1. ordered In$_{1.5}$Al$_{0.5}$O$_{3}$ (R$\bar{3}$): HSE06 calculated smallest direct gap 3.49 eV
2. KTiTaO5 (Pnma): HSE06 calculated smallest direct gap 4.91 eV, ρ$_{calc}$ 5.09 g/cm³, ΔE vs. competing phases 5 meV per atom
3. Ca$_{2}$ScIn$_{2}$GaO$_{8}$ (Pmc2$_{1}$): HSE06 calculated smallest direct gap 4.49 eV, ρ$_{calc}$ 5.58 g/cm³, ΔE vs. competing phases 32 meV per atom
4. ordered PtSe$_{0.5}$S$_{0.5}$ (P$\bar{4}$m2): HSE06 calculated smallest direct gap 1.47 eV
5. Ba2GeAs2P2 (I212121): HSE06 calculated smallest direct gap 1.45 eV
6. K$_{2}$(NO$_{3}$)(N$_{3}$) (P$\bar{4}$2$_{1}$m): HSE06 calculated smallest direct gap 3.51 eV
7. ordered Zr$_{0.5}$Ti$_{0.5}$NbO$_{3}$N (P$\bar{1}$): r2SCAN calculated smallest direct gap 2.70 eV
8. beta-gallium sesquiselenide: r2SCANh calculated smallest direct gap 2.21 eV, calculated E$_{g}$^SOC 2.16 eV, ρ$_{calc}$ 4.98 g/cm³, ΔE vs. competing phases -22 meV per atom [experiment: band gap 2.28 eV (optical absorption edge), band gap 1.98 eV (β, 300 K, electrical)]
9. SiSe$_{2}$ (silicon(IV) selenide) (P$\bar{3}$m1): HSE06+D3 calculated smallest direct gap 1.91 eV, calculated E$_{g}$^SOC 1.02 eV, ρ$_{calc}$ 5.11 g/cm³, ΔE vs. competing phases 53 meV per atom [experiment: SiSe2 (phase not stated): band gap 2.4 eV, density 3.665 g/cm³]
10. CsFeAlH$_{6}$ (P312): HSE06 calculated smallest direct gap 3.24 eV, calculated E$_{g}$^SOC 2.98 eV
11. rhombohedral germanium(II) telluride: r2SCANh calculated smallest direct gap 1.20 eV, ρ$_{calc}$ 5.92 g/cm³ [experiment: density 6.2 g/cm³ (approximate)]
12. wurtzite beryllium selenide: HSE06 calculated smallest direct gap 4.96 eV, calculated E$_{g}$^SOC 3.99 eV [experiment: BeSe (F-43m): band gap 4.2 eV; BeSe (zincblende, F-43m): smallest direct gap 5.5 eV (direct gap at zone centre)]
13. Mg2TiO3 (P63/mmc): HSE06 calculated smallest direct gap 2.27 eV
14. MgZr$_{4}$N$_{6}$ (C2/m): HSE06 calculated smallest direct gap 1.75 eV, ρ$_{calc}$ 5.60 g/cm³, ΔE vs. competing phases 23 meV per atom
15. K$_{7}$Cu$_{5}$Si$_{5}$H$_{10}$ (P321): HSE06 calculated smallest direct gap 2.19 eV, ρ$_{calc}$ 1.91 g/cm³, ΔE vs. competing phases 201 meV per atom
16. PtSb$_{2}$Se$_{5}$ (R$\bar{3}$m): HSEsol calculated smallest direct gap 0.65 eV, ρ$_{calc}$ 7.02 g/cm³, ΔE vs. competing phases 54 meV per atom
17. NaBa$_{2}$Cu$_{3}$S$_{5}$ (C2/m): HSE06 calculated smallest direct gap 2.06 eV, calculated E$_{g}$^SOC 1.56 eV
18. NiMoN2 (P63/mmc): r2SCAN calculated smallest direct gap 0.07 eV
19. DyLuS$_{3}$ (Pnma), ISPIN = 1: r2SCANh (remark: 4f levels left out) calculated smallest direct gap 3.46 eV
20. ordered K$_{0.75}$Li$_{0.25}$Si (Pnma): HSE06 calculated smallest direct gap 2.03 eV
21. tetragonal thallium monosulfide (I4/mcm): HSE06 calculated smallest direct gap 1.49 eV [experiment: TlS (TlS II, α-NaFeO2 type, R-3m): optical gap 1.0 eV (298 K, high-pressure phase retained at ambient pressure, uncertainty 0.1 eV, optical absorption)]
22. NbSiO4 (I41/amd): HSE06 calculated smallest direct gap 2.58 eV
23. K$_{4}$ZrTe$_{4}$ (P2$_{1}$/c): HSE06 calculated smallest direct gap 2.84 eV
24. ordered Mg$_{0.5}$Cd$_{0.5}$Te (P$\bar{4}$m2): HSEsol calculated smallest direct gap 2.29 eV, calculated E$_{g}$^SOC 1.99 eV, ρ$_{calc}$ 4.84 g/cm³, ΔE vs. competing phases 3 meV per atom